First-principles data

Sr2NH (R-3m, no. 166); PET-OMAD-S (machine-learned potential); Voigt–Reuss–Hill shear modulus 47.10 GPa; isotropic Young's modulus in the Voigt–Reuss–Hill (VRH) scheme 105.0 GPa; elastic stiffness c11 105.5 GPa; elastic stiffness c12 25.70 GPa; elastic stiffness c13 8.32 GPa; elastic stiffness c33 112.7 GPa
TiAl2 (Fm-3m, no. 225); PET-OMAD-S (machine-learned potential); volume 19.4 A^3/atom; vs measured: TiAl2 (Cmmm): volume 16.09 Å³/atom (diffraction)
wurtzite InN (P63mc), +3.6% uniaxial strain along [11-20], other dimensions held; r2SCAN; theoretical bandgap 0.00 eV; vs measured: unstrained InN (P63mc): band gap 0.7 eV (300 K, direct)
HfTaN2 (P-6m2, no. 187); PBEsol; crystal density 14.79 g/cm3; mean distance to the closest neighbouring atom 2.207 Å; cell length a 3.017 Å; c-axis length 5.519 Å; average distance from the Ta site to its 6 nearest neighbors 2.191 Å
B2 MgSc; PBE; electronic density of states near the Fermi level (within about 0.2 eV) 1.219 states/eV per atom; Fermi-surface average of v_F 3.134 10⁵ m/s
Ni3Ge (Pm-3m), on the lattice of Ni3Sn; r2SCAN; Fermi-surface average of v_F 1.475 10⁵ m/s; spin polarisation near the Fermi level -32.66 %; highest spin magnetic moment among all atomic sites 0.060 μ_B
B2 MgAg (Pm-3m, no. 221); PBEsol; electronic density of states near the Fermi level (within about 0.2 eV) 0.280 states/eV per atom; Fermi-surface average of v_F 12.71 10⁵ m/s; isotropically averaged Drude plasma energy 8.510 eV; (ρλ)_avg over directions 9.116 10⁻¹⁶ Ω m²
Li2PdIn (F-43m, no. 216); PBEsol; volume 15.7 A^3/atom
LuBi2O4Cl (P4/mmm, no. 123); PBEsol; cell length a 3.821 Å; c-axis length 8.805 Å; crystal density 8.943 g/cm3; mean distance to the closest neighbouring atom 2.373 Å; vs measured: a = 3.823, c = 8.856 Å (powder X-ray diffraction)
β-SrCN2, (0001) in-plane biaxial strain of -1.6%; PET-OMAD-S (machine-learned potential); isotropic average of the lattice thermal conductivity tensor at 300 K 10.28 W/mK; lattice contribution to the thermal conductivity normal to the c axis at 300 K 10.02 W/mK; lattice thermal conductivity in the c direction at 300 K 10.79 W/mK; average lattice thermal conductivity of the isotopically pure crystal at 300 K 10.32 W/mK
TiRu3Al2 (P-3m1); r2SCAN (remark: without LO-TO splitting); highest Γ-point phonon frequency 349 cm-1
BaMg2P2 (P-3m1, no. 164); PBEsol; crystal density 3.345 g/cm3; mean distance to the closest neighbouring atom 2.749 Å; cell length a 4.348 Å; c-axis length 7.518 Å; average distance from the Mg site to its 4 nearest neighbors 2.625 Å; vs measured: a = 4.367 Å (powder, Guinier X-ray diffraction)
ZrTa2C3 (I4/mmm, no. 139); r2SCAN; ρλ along the c-axis 8.721 10⁻¹⁶ Ω m²
CuAgIn2Te4 (I-4, no. 82); PBEsol; polycrystalline shear wave velocity 1.688 km/s; Debye characteristic temperature from elastic data 179.1 K
galena (PbS), under biaxial strain of +3% in the (001) plane, other dimensions fixed; r2SCAN; strain energy 20.53 meV/atom; direction-averaged in-plane stress σ_ip (positive for tension) 3.834 GPa
cristobalite-type BPO4 (I-4), at 16 GPa; MACE-MPA-0 (machine-learned potential); volume 9.0 A^3/atom; vs measured: BPO4 (I-4) at ambient pressure: volume 10.38 Å³/atom (diffraction)